DFT results

Q: What does DFT-r2SCAN give for CuTaS3 (space group #62)?
A: The bulk modulus is 49 GPa.

Task: estimate the r2SCAN+U result for BaCa3Ni4(SO4)8 (space group #5).
Answer: E_form -1.99 eV per atom

When ZnS0.2Se0.8 (P63mc) is measured, the band gap is 2.84 eV (nanostructure, UV-vis absorption edge).
Task: estimate the G0W0 with spin-orbit coupling result for Zn5Se4S (space group #160).
Answer: calculated bandgap 2.69 eV

Q: What does DFT-r2SCAN give for LiAlTe2 (space group #122)?
A: The magnetization M is 0.00 μ_B/atom.

Q: What does DFT-r2SCAN give for the (001) tetragonal BaNi2As2 surface (space group #139) (ISPIN = 1)?
A: The electron work function is 1.18 eV.

Task: estimate the DFT-r2SCAN result for Dy2InSe (space group P63/mmc).
Answer: modulus of elasticity in shear 34 GPa and elastic modulus (E) 88 GPa

Q: What does DFT-r2SCAN give for the (111) LaB5C surface (space group #99)?
A: The surface energy γ is 0.88 J m⁻².

Q: What does r2SCAN+rVV10 give for Y4C2Cl5 (space group #12)?
A: The magnetization M is 0.00 μ_B/atom.

Task: estimate the r2SCAN+rVV10 result for Cu8Si (space group #63) (remark: 39% if the elements aren't told apart).
Answer: relative area of the most exposed facet family in the Wulff construction 24 %

Task: estimate the DFT-r2SCAN result for Sr2Zn5Si3 (space group #99).
Answer: V/N 19.1 Å3/atom

Q: What does r2SCAN+rVV10 give for Cs2SnBi2 (space group #72)?
A: The magnetization M is 0.00 μ_B/atom.

Q: What does r2SCAN+U give for gamma-CoV2O6 (space group #2)?
A: The E_form is -2.12 eV per atom.